DFT results

Calculations on cubic LuFe2 intermetallic (Fd-3m) with MACE-MPA-0 (machine-learned potential) yield a cell volume per atom of 15.4 Å^3/atom.
Calculations on trigonal LiNa2ClBr2 (P3m1) with HSE06@PBE yield a computed bandgap of 5.38 eV.
With LAK, we obtain for monoclinic Ge3Sn (P21/m) a computed bandgap of 0.00 eV.
With PET-OMat-S (machine-learned potential), we obtain for TaTi2RuO8 (Pmmm) a G_VRH of 91.10 GPa, an aggregate Young's modulus Y (VRH) of 239.5 GPa, an isotropic Poisson ratio (VRH) of 0.315, a speed of sound (longitudinal, polycrystalline) of 7.325 km s⁻¹, an isotropic aggregate VS of 3.809 km s⁻¹ and a θD from elastic constants of 568.1 K.
With PBEsol, we obtain for InGa4Sb5 (R3m) (-0.5% uniaxial strain along [0001]) a cell length a of 4.388 Å, a lattice constant c of 53.40 Å, a mass density of 5.608 g/cm³, a nearest-neighbor distance averaged over all atoms of 2.655 Å, a d_min(Ga–first shell) of 2.635 Å and a largest Ga–ligand distance in the first coordination shell of 2.669 Å.
Calculations on a freestanding sheet of tungsten telluride WTe2 with MS2 yield a mean density of states in a window of roughly ±0.2 eV centred on EF of 0.153 states/eV per atom.
Calculations on rutile-type IrO2 ((001) plane strained biaxially by -2.25%) with PBEsol yield a mean density of states in a window of roughly ±0.2 eV centred on EF of 0.451 states/eV per atom, an energy relative to the unstrained structure of 17.52 meV atom⁻¹ and an average in-plane stress (σxx + σyy)/2 (tensile > 0) of -11.90 GPa.
Calculations on orthorhombic potassium strontium cadmium antimonide K2SrCdSb2 (Pmc21) with PET-MAD-S 1.6 (machine-learned potential) (remark: without LO-TO splitting) yield a highest optical phonon frequency at Γ of 158 1/cm.
With PBEsol, we obtain for tetragonal niobium oxide NbO2 (I41/amd) (under uniaxial strain of +3% in the [001] direction) a mean transverse normal strain of -0.168 %.
With PBEsol, we obtain for trigonal indium gallium nitride InGaN2 (P3m1) a G_VRH of 71.20 GPa, an aggregate Young's modulus Y (VRH) of 185.1 GPa, an elastic tensor component C11 of 249.3 GPa, an elastic tensor component C12 of 106.6 GPa and an elastic tensor component C13 of 93.17 GPa.
Calculations on tetragonal Ag2CsSbTe4 (I-42m) with PET-OMAD-S (machine-learned potential) (remark: without LO-TO splitting) yield a highest optical phonon frequency at Γ of 185 1/cm.
With CHGNet 0.3.0 (machine-learned potential), we obtain for NaMgBO3 (C2/c) (-0.5% uniaxial strain along [100]) a cell volume per atom of 10.3 Å^3/atom. Experimentally, unstrained NaMgBO3 (C2/c) has a volume of 10.02 Å³/atom (295 K, diffraction).